First-principles data

## Ti2Ag3 in I4/mmm
PET-OMat-S (machine-learned potential) results
atomic volume: 17.5 Å³/atom

## tetragonal Co2FeAl in I4/mmm, No. 139
DFT-HSE06 results
atomic volume: 11.5 Å³/atom

## orthorhombic SrCuGe3 in Fmm2, No. 42
DFT-PBEsol results
atomic volume: 19.5 Å³/atom

## Ca3MnCo2Ru3P6 in F222
DFT-PBEsol results
atomic volume: 14.8 Å³/atom

## ScTiNi2 in P4/mmm
DFT-PBEsol results
atomic volume: 14.3 Å³/atom

## orthorhombic Ba3Sr5Mg in Imm2, No. 44
PET-MAD-S 1.6 (machine-learned potential) results
atomic volume: 53.3 Å³/atom

## monoclinic Ti2NbPd8 in C2/m, No. 12
MACE-MPA-0 (machine-learned potential) results
atomic volume: 15.6 Å³/atom

## TaNb3Ru4 in P4/mmm
DFT-r2SCAN results
atomic volume: 15.9 Å³/atom

## tetragonal SrCuRhSb2 in P4/nmm, No. 129
WC results
atomic volume: 22.3 Å³/atom

## rock salt cobalt(II) oxide
DFT-PBEsol results
atomic volume: 9.0 Å³/atom
expt.: volume 9.65 Å³/atom (diffraction)

## cubic ScAgZn2 in F-43m, No. 216
PET-OMat-S (machine-learned potential) results
atomic volume: 17.1 Å³/atom

## hexagonal Mg2Pd3Sn3 in P63/mcm, No. 193
DFT-PBEsol results
atomic volume: 19.2 Å³/atom

## ScTaO4 in Cmmm
MACE-MPA-0 (machine-learned potential) results
atomic volume: 12.2 Å³/atom

## tetragonal CoPtPdNi in I-4m2, No. 119
DFT-r2SCAN results
remark: doubtful: the cell isn't fully relaxed
atomic volume: 13.1 Å³/atom

## rhombohedral ordered RuSi0.75Ge0.25 in R3, No. 146
DFT-r2SCAN results
atomic volume: 13.3 Å³/atom

## triclinic ordered Zr0.5Ti0.5Se3 in P-1, No. 2
HSE06+D3 results
atomic volume: 22.9 Å³/atom

## tetragonal CaLa2O2 in I4/mmm, No. 139
DFT-r2SCAN results
atomic volume: 31.3 Å³/atom

## Sc2Cu3AgAl6 in P-6m2
DFT-PBEsol results
atomic volume: 16.0 Å³/atom

## orthorhombic CoPd2Ni5 in Immm, No. 71
DFT-r2SCAN results
atomic volume: 11.9 Å³/atom

## cubic NaAg3ZrS4 in P-43m, No. 215
MACE-MPA-0 (machine-learned potential) results
atomic volume: 26.1 Å³/atom

## monoclinic Sr2NiAuAl4 in Pm, No. 6
DFT-r2SCAN results
atomic volume: 22.1 Å³/atom

## SnGe6S5Te2 in Imm2
PET-OMat-S (machine-learned potential) results
atomic volume: 24.2 Å³/atom

## trigonal LiMnIrO6 in P312, No. 149
DFT-r2SCAN results
remark: doubtful
atomic volume: 10.6 Å³/atom

## orthorhombic RbNaCdTeSe in Ama2, No. 40
SevenNet-0 (machine-learned potential) results
atomic volume: 34.6 Å³/atom